Ni3Sn (P63/mmc): calculated and measured properties

Resistivity at 300 K. In the lab it is 6.5 μΩ cm (single crystal, 300 K, resistivity with current along c). Calculations give 10.84 μΩ cm with DFT-PBEsol, 11 μΩ cm with PBEsol+SOC and 11.6 μΩ cm with DFT-r2SCAN.

Volume. Measurements give 12.89 Å³/atom (diffraction). Calculations give 12.39 Å³/atom with revTPSS, 12.53 Å³/atom with DFT-r2SCAN, 12.42 Å³/atom with DFT-PBEsol, 12.47 Å³/atom with DFT-HSE06, 13.19 Å³/atom with DFT-PBE, 12.44 Å³/atom with PBEsol+SOC, 13.18 Å³/atom with BEEF-vdW, 12.29 Å³/atom with MS0, 12.42 Å³/atom with PET-OMAD-S (machine-learned potential), 12.38 Å³/atom with AM05, 12.91 Å³/atom with SevenNet-0 (machine-learned potential), 12.06 Å³/atom with DFT (LDA), 12.53 Å³/atom with PET-MAD-S 1.6 (machine-learned potential) and 12.51 Å³/atom with vdW-DF3-opt1.

Band gap. Measurements give 0 eV (a metal, no gap). Calculations give 0.00 eV with DFT-r2SCAN, 0.00 eV with LDA (VWN), 0.00 eV with HSEsol+SOC, 0.00 eV with DFT (LDA), 0.00 eV with OFR2, 0.00 eV with AM05, 0.00 eV with DFT-PBEsol, 0.00 eV with LDA+SOC, 0.00 eV with PBEsol+SOC, 0.00 eV with PW91, 0.00 eV with vdW-DF3-opt1, 0.00 eV with DFT-PBE, 0.00 eV with WC and 0.00 eV with DFT-HSE06.